| Compound | Symmetry | System | observed | Theory | Remark | Result |
|---|---|---|---|---|---|---|
| M'-type YTaO$_{4}$ | - | - | YTaO4 (C2/c): optical gap = 5.0 eV (single crystal, absorption edge from Tauc plots of polarized transmittance) | GW (G₀W₀@PBE) | - | calculated smallest direct gap 6.207 eV |
| Nb3N5 | Cmcm | +1.2% uniaxial strain along [100] | - | PBE | - | mean electron mass 0.39 electron masses |
| L10 PtFe | P4/mmm | -3% biaxial strain in the (110) plane | unstrained PtFe (CuAu type (L1_0), P4/mmm): a = 2.719, c = 3.722 Å (primitive tetragonal cell, c/a = 1.369); unstrained PtFe (tetraferroplatinum, tetragonal, P4/mmm): density = 15.16 g/cm³ | PBEsol | not the ground state | lattice constant a 2.708 Å; lattice constant c 3.541 Å; density 16.08 g/cm³; mean distance to the nearest neighbour 2.562 Å; shortest distance from Fe to its first shell of neighbours 2.562 Å; longest distance from Fe to its first shell of neighbours 2.708 Å |
| YAlO$_{3}$ | R$\bar{3}$c | - | - | PBEsol | - | calculated band gap 5.0 eV |